Simulation summary

Na$_{2}$HI in P4/mmm, tetragonal, at a pressure of 1 GPa by DFT (PBEsol) → lattice constant a 3.654 Å, lattice constant c 7.065 Å, density 3.061 g/cm³, mean distance to the nearest neighbour 3.078 Å
In$_{2}$GaAlO$_{6}$ in Cm, monoclinic, under uniaxial strain of +2.25% in the [010] direction, other dimensions fixed by HSE06@PBE → calculated smallest direct gap 3.586 eV
Ba$_{2}$TaRuO$_{6}$ in P4/mmm, tetragonal by optB88-vdW → density of states within about 0.2 eV of the Fermi level 0.356 states/eV per atom, spin polarisation near the Fermi level -20.77 %, largest spin moment on one atom 0.548 μB
SiO2 in Pccn, +1% biaxial strain in the (100) plane by non-SCC DFTB (tight binding) → volume 13.2 Å³ per atom; vs experimental value: unstrained SiO2 (P3121): volume 12.62 Å³/atom (diffraction)